hexagonal Al1 S3 Y1 (space group P6₃/mmc), P = 2.5 GPa by PET-OMat-S (machine-learned potential) -> V/N 22 Å³ per atom
cubic palladium (space group Fm3̄m) by r2SCAN+rVV10 -> V/N 15 Å³ per atom; vs lab value: volume 14.75 Å³/atom (diffraction)
monoclinic Ge1 Rb2 Se3 (space group C2/m), +1.5% (001) biaxial strain by PET-OMat-S (machine-learned potential) -> V/N 38 Å³ per atom; vs lab value: unstrained Ge1 Rb2 Se3 (C2/m): volume 33.99 Å³/atom (diffraction)
trigonal titania (space group P3₂21), -1.6% (0001) biaxial strain by PET-OMAD-S (machine-learned potential) -> V/N 19 Å³ per atom; vs lab value: unstrained TiO2 (P42/mnm): volume 10.39 Å³/atom (diffraction)
orthorhombic Nb1 O8 Ti1 V2 (space group Cmmm) by SevenNet-0 (machine-learned potential) -> V/N 11 Å³ per atom
omeiite (OsAs₂), +1% (010) biaxial strain by MACE-MPA-0 (machine-learned potential) -> V/N 17 Å³ per atom; vs lab value: unstrained OsAs2 (Pnnm): volume 16.82 Å³/atom (diffraction)
elpasolite Cs₂NaBiF₆ by PBEsol -> V/N 19 Å³ per atom; vs lab value: volume 19.40 Å³/atom (diffraction)
monoclinic C1 Ge1 Si6 (space group Pm), -4.5% (001) biaxial strain by SevenNet-l3i5 (machine-learned potential) -> V/N 17 Å³ per atom
trigonal tellurium (space group P3₁21), -2% (0001) biaxial strain by r²SCAN -> V/N 35 Å³ per atom; vs lab value: unstrained Te (P3221): volume 33.77 Å³/atom (diffraction)
trigonal Nb1 S3 Se1 W1 (space group P3m1) by r2SCAN+rVV10 -> V/N 19 Å³ per atom
rhombohedral ordered Ba₀.₅Ca₀.₅O (space group R3̄m) by PBE+D3(BJ) -> V/N 26 Å³ per atom
Heusler MnNi2Ge (space group Fm-3m) by PBE -> V/N 12 Å³ per atom